Calculated properties

BaWSiN4 in I-4
functional: PBE
theoretical minimum direct energy gap: 2.51 eV

Be2PN3 in Imm2
functional: PBE
theoretical minimum direct energy gap: 2.69 eV

CsK2Lu3O6 in C2/m
functional: HSE06
theoretical minimum direct energy gap: 5.13 eV
density ρ: 7.07 g/cm^3
E_compound − E_competing phases: 23 meV per atom

TlCu3S2 in P-3m1
functional: HSE06
theoretical minimum direct energy gap: 1.98 eV
density ρ: 5.14 g/cm^3
E_compound − E_competing phases: -19 meV per atom

Na3AuTe2 in R-3c
functional: HSE06
theoretical minimum direct energy gap: 3.11 eV

RbNiCrCl6 in R3
functional: r²SCAN+rVV10
theoretical minimum direct energy gap: 1.64 eV

NaLiGeO3 in C2
functional: HSE06
theoretical minimum direct energy gap: 5.22 eV

KBaNbS4 in I-4
functional: r²SCANh
theoretical minimum direct energy gap: 2.81 eV
density ρ: 3.06 g/cm^3
E_compound − E_competing phases: 122 meV per atom

Ag2Be3Te4 in P-4m2
functional: HSE06
theoretical minimum direct energy gap: 1.77 eV

disodium metasilicate (Na2SiO3) in Cmc21, no spin
functional: HSE06
theoretical minimum direct energy gap: 5.99 eV
density ρ: 2.62 g/cm^3
experiment: Na2SiO3 (Cmc21): density 2.61 g/cm³ (298 K)

FePS in Fdd2
functional: HSE06
theoretical minimum direct energy gap: 2.14 eV

Cs4BiSbCl12 in R-3m
functional: HSE06
theoretical minimum direct energy gap: 1.13 eV

CsRbAu2I6 in I-4m2
functional: HSE06
theoretical minimum direct energy gap: 0.75 eV

Ra2AcBiO6 in Fm-3m
functional: r²SCANh
theoretical minimum direct energy gap: 3.85 eV
density ρ: 8.95 g/cm^3
E_compound − E_competing phases: 15 meV per atom

MgSbAsO6 in P312
functional: HSE06
theoretical minimum direct energy gap: 4.71 eV

Na2PtS2 in Cmc21
functional: HSE06
theoretical minimum direct energy gap: 2.82 eV
density ρ: 5.02 g/cm^3
E_compound − E_competing phases: -41 meV per atom

KAsTeO6 in Imma, no spin
functional: r²SCAN+rVV10
theoretical minimum direct energy gap: 1.71 eV

trilithium heptaphosphide (Li3P7) in R3c
functional: HSE06
theoretical minimum direct energy gap: 3.06 eV

SrTi(BO3)2 in R-3c
functional: HSE06
theoretical minimum direct energy gap: 4.96 eV

Y3ScO6 in R-3
functional: r2SCAN
theoretical minimum direct energy gap: 5.20 eV

Cs2MgHgF6 in Fm-3m
functional: HSE06
theoretical minimum direct energy gap: 5.09 eV

Cs2LiLaSb2 in P-4m2
functional: HSE06
theoretical minimum direct energy gap: 2.17 eV

K2HgPdF6 in P21/c
functional: r2SCAN
theoretical minimum direct energy gap: 1.51 eV

NaAgPb2F6 in R3
functional: HSE06
theoretical minimum direct energy gap: 4.91 eV

CoAsS in Pca21
functional: HSE06
theoretical minimum direct energy gap: 2.11 eV

CsSrH3 in Pm-3m
functional: HSE06
theoretical minimum direct energy gap: 3.85 eV

SrCaCu2N2 in P-4m2
functional: HSE06
theoretical minimum direct energy gap: 1.01 eV

hexagonal potassium lithium sulphate
functional: r²SCAN0
theoretical minimum direct energy gap: 8.48 eV
density ρ: 2.43 g/cm^3
E_compound − E_competing phases: -10 meV per atom
experiment: density 2.393 g/cm³

cubic indium monophosphide in F-43m
functional: HSE06
theoretical minimum direct energy gap: 1.42 eV
experiment: band gap 1.35 eV (cubic (-43m))

TeO2 in Pna21
functional: r2SCAN
theoretical minimum direct energy gap: 3.34 eV
experiment: TeO2 (alpha-TeO2 (paratellurite), P41212): smallest direct gap 3.79 eV (powder, diffuse reflectance spectroscopy)

Y2ScH3Te3 in P-6m2
functional: r²SCAN+rVV10
theoretical minimum direct energy gap: 1.42 eV

CoFe4AlO8 in C2/m
functional: r²SCAN+U
theoretical minimum direct energy gap: 0.72 eV